Computed values

lacunar spinel V4GaS8 (No. 216) | MS2 | cell volume per atom 18.3 A^3/atom; vs lab value: volume 17.34 Å³/atom (diffraction)
marcasite-type RuAs2 (Pnnm) | optB88-vdW | cell volume per atom 17.3 A^3/atom; vs lab value: volume 16.61 Å³/atom (diffraction)
PtLa (No. 63) | PET-MAD (a learned potential that was trained on r2SCAN), at its own relaxed structure and not DFT's | cell volume per atom 25.1 A^3/atom
AgAsSe2 (R-3m) | GGA-PBEsol | cell volume per atom 20.6 A^3/atom; vs lab value: volume 22.54 Å³/atom (diffraction)
hexagonal LaBr3 (P63/m) | r2SCAN0 | cell volume per atom 31.7 A^3/atom; vs lab value: volume 30.98 Å³/atom (diffraction)
spinel zinc gallate (No. 227) | revPBE+D3 | cell volume per atom 10.6 A^3/atom
YAg (Pm-3m) | r2SCAN+rVV10 | cell volume per atom 23.5 A^3/atom; vs lab value: volume 23.52 Å³/atom (diffraction)
SnGa4Se7 (No. 7) | vdW-DF2 | cell volume per atom 30.3 A^3/atom; vs lab value: volume 26.25 Å³/atom (293 K, diffraction)
SmNaP2S6 (No. 14) | vdW-DF3-opt2 | cell volume per atom 21.5 A^3/atom; vs lab value: volume 21.80 Å³/atom (diffraction)
Fe4Bi2O9 (No. 55) | BLYP | cell volume per atom 14.6 A^3/atom; vs lab value: volume 13.34 Å³/atom (diffraction)
D022 vanadium trialuminide | optB86b-vdW | cell volume per atom 14.6 A^3/atom
yttrium chloride (No. 12) | r2SCAN0 | cell volume per atom 32.1 A^3/atom; vs lab value: volume 31.05 Å³/atom (diffraction)